Sc2ZrO (Cmmm) / DFT-LDA (remark: doubtful: it includes the strain energy of another functional's geometry) / ΔEf -1.7 eV per atom
ordered In₀.₇₅Ga₀.₂₅Te₀.₅Se₀.₅ (Pm), 2D slab, 1L / r2SCAN+D3(BJ) / ΔEf -0.5 eV per atom
Ag₃Ti₂ (P4/nmm) / SevenNet-0 (machine-learned potential) / ΔEf 0.0 eV per atom
As₂Ba₅ (C2/c) / DFT (PBEsol) / ΔEf -0.8 eV per atom
Zr2CuAg3Si4 (C222) / optPBE-vdW / ΔEf -0.2 eV per atom
MoPt6Ni5 (Immm) / DFT (PBEsol) / ΔEf -0.2 eV per atom
BiCsSn (P6₃mc) / PET-OMat-S (machine-learned potential) / ΔEf -0.3 eV per atom
ordered Cd₀.₇₅Zn₀.₂₅Te (Cm) / DFT-LDA (remark: doubtful: it includes the strain energy of another functional's geometry) / ΔEf -0.3 eV per atom
ordered CaAuMg₀.₅Zn₁.₅Ga (C2) / DFT (r2SCAN) / ΔEf -0.5 eV per atom
Mo₂S₃Te₃W (Cm), 2D slab, 1L / PET-OMat-S+D3(BJ) (machine-learned potential) / ΔEf -0.4 eV per atom
SbH4I (P4/nmm) / vdW-DF3-opt2 / ΔEf 0.1 eV per atom
Ba₂O₆ScTi (Fm3̄m) / DFT (r2SCAN) / ΔEf -3.3 eV per atom
Ni2Pt2Al5Si3 (Fmm2) / MACE-MPA-0 (machine-learned potential) / ΔEf -0.6 eV per atom
Sc4SbP2S (Cmmm) / DFT (r2SCAN) / ΔEf -1.6 eV per atom
AgCu₃In₄Mg₄Zr₄ (P4̄3m) / DFT (r2SCAN) / ΔEf -0.1 eV per atom
InLu₃S₆ (R3̄) / r2SCAN+D3(BJ) (remark: doubtful: it includes the strain energy of another functional's geometry) / ΔEf -2.0 eV per atom
CaN₆ (Fddd) / PET-OMAD-S (machine-learned potential) / ΔEf -0.3 eV per atom [expt.: formation enthalpy = 0.0207 eV/atom (orthorhombic)]
CuNbSe₃ (R3̄) / MACE-MPA-0 (machine-learned potential) / ΔEf -0.5 eV per atom
AgAuCoNiSn₄ (Cm) / MACE-MPA-0 (machine-learned potential) / ΔEf -0.1 eV per atom
Ba₂Cu₃O₅ (Cmmm) / DFT (r2SCAN) / ΔEf -1.6 eV per atom
Ga₂HfY₂ (P4/mbm) / r2SCAN+SOC (remark: doubtful: it includes the strain energy of another functional's geometry) / ΔEf -0.5 eV per atom
Hf2Cu2SnSiAsP (I212121) / hybrid DFT (HSE06) (remark: doubtful: it includes the strain energy of another functional's geometry) / ΔEf -0.5 eV per atom
ordered NaSbSe₀.₅S₁.₅ (Pm) / DFT (PBEsol) / ΔEf -0.7 eV per atom
Ca₂Zn₃ (Immm) / BLYP / ΔEf -0.4 eV per atom
AsOYZn (R3̄m) / SOGGA (remark: doubtful: it includes the strain energy of another functional's geometry) / ΔEf -1.8 eV per atom
Sc4P3S (Cmmm) / PET-MAD-S 1.6 (machine-learned potential) / ΔEf -1.8 eV per atom
AlInGe2O7 (Imma) / TPSS (remark: doubtful: it includes the strain energy of another functional's geometry) / ΔEf -1.8 eV per atom
ordered AgCl₀.₅I₀.₂₅Br₀.₂₅ (I4̄) / DFT (PBEsol) / ΔEf -0.4 eV per atom
Cd₂HgTe₃ (Pmn2₁) / GAM (remark: doubtful: it includes the strain energy of another functional's geometry) / ΔEf -0.2 eV per atom
auricupride (AuCu₃) / DFT (r2SCAN) / ΔEf 0.0 eV per atom [expt.: formation enthalpy = -28.45 kJ/mol, or -0.07372 eV/atom (quoted from Orr)]
Al₃Ir (P4₂/mnm) / DFT (r2SCAN) / ΔEf -0.6 eV per atom
SrLaVO4 (Cmcm) / DFT (PBEsol) / ΔEf -3.0 eV per atom